Simulation summary

HgGaTe2 (I4/mcm) / WC / N(E) within ~0.2 eV of E$_{F}$ 0.534 states/eV per atom
Au2Ag3 (Immm), +1.8% shear strain between [010] and [100] / PBEsol / N(E) within ~0.2 eV of E$_{F}$ 0.242 states/eV per atom / E$_{strain}$ 0.804 meV per atom / σ$_{shear}$ 0.860 GPa
ScHfCoNi (F$\bar{4}$3m), sheared by +1.12% between the [001] and [110] axes / TASK / N(E) within ~0.2 eV of E$_{F}$ 0.714 states/eV per atom / mean carrier speed at the Fermi energy 4.750 10⁵ m/s
Nb3W2 (I4/mmm) / LDA (VWN) / N(E) within ~0.2 eV of E$_{F}$ 0.807 states/eV per atom
TiCo (Pm-3m), -1.2% uniaxial strain along [111] / PBEsol+SOC / N(E) within ~0.2 eV of E$_{F}$ 1.175 states/eV per atom / maximum atom-resolved spin moment 0.681 Bohr magnetons / magnitude of the largest atomic orbital magnetic moment 0.025 Bohr magnetons
half-Heusler NiMnSb (F$\bar{4}$3m), +1.5% isotropic strain within the (001) plane / LDA / N(E) within ~0.2 eV of E$_{F}$ 0.255 states/eV per atom / mean carrier speed at the Fermi energy 7.823 10⁵ m/s / near-E$_{F}$ spin polarization 88.29 % / maximum atom-resolved spin moment 3.713 Bohr magnetons / E$_{strain}$ 4.417 meV per atom / ⟨σ$_{∥}$⟩ (tension positive) 2.968 GPa [measured: unstrained NiMnSb (F-43m): ordered moment = 3.85 μB (for Mn, XMCD sum rules)]
NbTiMoSe$_{6}$ (P3m1) / rVV10 / N(E) within ~0.2 eV of E$_{F}$ 0.505 states/eV per atom / near-E$_{F}$ spin polarization -6.43 %
TaHg$_{3}$ (P$\bar{6}$m2) / TM / N(E) within ~0.2 eV of E$_{F}$ 0.546 states/eV per atom / mean carrier speed at the Fermi energy 4.547 10⁵ m/s
ZrNi$_{2}$Si$_{2}$ (I4/mmm), biaxially strained by +2% in the (100) plane, cell otherwise fixed / HSE12 / N(E) within ~0.2 eV of E$_{F}$ 0.328 states/eV per atom / E$_{strain}$ 14.23 meV per atom / ⟨σ$_{∥}$⟩ (tension positive) 8.033 GPa
Au$_{2}$CuSn (Fm$\bar{3}$m), under 4 GPa / optB88-vdW / N(E) within ~0.2 eV of E$_{F}$ 0.263 states/eV per atom / mean carrier speed at the Fermi energy 8.992 10⁵ m/s
In$_{2}$Sn$_{7}$ (P$\bar{3}$1m), -0.5% isotropic strain within the (0001) plane / PBEsol / N(E) within ~0.2 eV of E$_{F}$ 0.439 states/eV per atom / ⟨σ$_{∥}$⟩ (tension positive) -0.651 GPa
Ru$_{2}$NiAl$_{3}$ (P4/mmm) / LDA / N(E) within ~0.2 eV of E$_{F}$ 0.552 states/eV per atom